[HSE06@PBE] Ga2AsN in Cm, (010) surface, 16.0 Å film: computed minimum direct band gap = 1.909 eV
[DFT-PBEsol] rock-salt VC in Fm-3m, S substituting for C, 1 in 16: ΔE_sub = 0.30 eV
[r2SCAN+rVV10] thortveitite-type Y₂Si₂O₇: E_f = -3.56 eV atom⁻¹
[MACE-MPA-0 (machine-learned potential)] Hf₂Te₃S₃, neutral V_Hf center (7-fold site) in a sheet, supercell of 32 atoms at an in-plane biaxial strain of +1%, chemical potentials of the pure elements: defect formation enthalpy ΔHf = 4.29 eV
[DFT-PBE] GaAl₃O₆ in #146, Sn_Al center (site 1 of 3), 1/12 substitution: computed largest eigenvalue gap in the neighborhood of the Fermi level = 3.341 eV, computed E_gap (HOMO-LUMO) = 0.000 eV; vs expt.: GaAl3O6 (alloy, R-3c): band gap 7.88 eV (film, XPS energy-loss onset)
[DFT-PBE] TiNiGe in Pnma, (010) surface, 7.4 Å film (remark: doubtful: it includes the strain energy of another functional's geometry): surface energy γ = 2.23 J m-2
[DFT-PBE] WMo₃Se₃Te₅ in #6, neutral V_Se center (next to 2 Mo and 1 W), 24 atoms/cell: DOS within ~0.4 eV of EF = 0.370 states/eV per atom
[DFT-PBEsol] ZrTi₃Mo₄Si₈ in #5, neutral Ti_Mo center (next to 6 Si), relative to the pure elements, supercell of 32 atoms: defect formation enthalpy ΔHf = -0.43 eV
[PBE+D3(BJ)] CuGaSTe in Pm, sheet, 1 layer: cleavage energy = 0.44 J m-2
[MACE-MPA-0 (machine-learned potential)] HfZrTi4N6 in Pm: bulk modulus = 252 GPa
[DFT-PBEsol] PtPdSi₂ in #31, (100) surface, thickness t = 3.5 Å: WF = 4.91 eV
[SevenNet-l3i5 (machine-learned potential)] HfNb₃N₄ in #221: largest normal-mode wavenumber at the simulation cell's Brillouin-zone center = 485.2 1/cm
[PW91] antifluorite K₂S, (111) surface, thickness t = 8.6 Å: computed band gap Eg = 1.97 eV
[DFT-PBEsol] HfZrNb₂O₈ in #121: V/N = 10.6 Å³/atom
[DFT-r2SCAN] NaCl-type AlAs: bulk modulus = 91 GPa; vs expt.: AlAs (zincblende, F-43m): bulk modulus 77 GPa
[SCAN] InAlPSb in #160, Sn_P center, 1/7 substitution: DOS within ~0.4 eV of EF = 0.118 states/eV per atom
[WC] HfWO₄ in #47, (010) surface, thickness t = 3.4 Å: WF = 4.52 eV
[PET-OMAD-S+D3(BJ) (machine-learned potential)] WMoS4 in C2/m, sheet, 2 layers: cleavage energy = 0.94 J m-2
[PBE+D3] SiC in #194, (101̄0) surface, thickness t = 12.4 Å: DOS within ~0.2 eV of EF = 0.366 states/eV per atom
[DFT-r2SCAN] YAuGe in Cmc21, Hf substituting for Y, 1 in 8: a = 4.425 Å, lattice parameter b = 7.650 Å, unit cell dimension c = 7.294 Å, average distance from the impurity site to the 14 nearest atoms = 3.181 Å, ΔV/V (per-atom volumes) = -1.692 %
[rev-vdW-DF2] WMoSe₄ in #164, neutral V_Mo center, 36 atoms/cell: average displacement of first-nearest-neighbor atoms away from the defect site = -0.015 Å, largest host-atom relaxation distance = 0.025 Å
[SCAN] PtAuSn₃Ge₅ in #1: DOS within ~0.4 eV of EF = 0.347 states/eV per atom
[DFT-PBE] ScAlO₃ in #161, (112̄0) surface, thickness t = 10.2 Å: surface energy γ = 1.46 J m-2
[PBEsol0] PbSn₃O₈ in #65, (010) surface, thickness t = 6.9 Å: VBM depth below vacuum = 9.21 eV
[DFT (LDA)] SnSi₂O₆ in #5: density = 3.724 g/cm3, mean NN distance = 1.654 Å, a = 9.032 Å, lattice parameter b = 4.767 Å, unit cell dimension c = 5.611 Å, β angle of the conventional unit cell = 90.60 °
[DFT-r2SCAN] oP10-FeB₄, (010) surface, thickness t = 5.3 Å (remark: doubtful: it includes the strain energy of another functional's geometry): surface energy γ = 3.81 J m-2
[optB88-vdW] Bi2Sb2SeSTe4 in Cm, sheet, 1 layer: mh* (harmonic average over directions) = 0.472 m_0
[MACE-MPA-0 (machine-learned potential)] InGa₃Te₂S₂ in #156, neutral Hᵢ center, relative to the pure elements, supercell of 32 atoms (remark: doubtful: it includes the strain energy of another functional's geometry): defect formation enthalpy ΔHf = 0.79 eV
[PW91] GeSiO₄ in #20, (110) surface, thickness t = 10.2 Å: VBM depth below vacuum = 8.40 eV
[r2SCAN+rVV10] zincblende ScN: V/N = 14.4 Å³/atom; vs expt.: ScN (Fm-3m): volume 11.46 Å³/atom (diffraction)
[DFT-PBEsol] alpha-quartz SiO2 in P3221, (0001) surface, 12.7 Å film: EA = 4.63 eV; vs expt.: SiO2 (amorphous): electron affinity 0.9 eV (300 K, approximate)
[DFT-PBEsol] ZrTiC₂ in #59: E_f = -0.86 eV atom⁻¹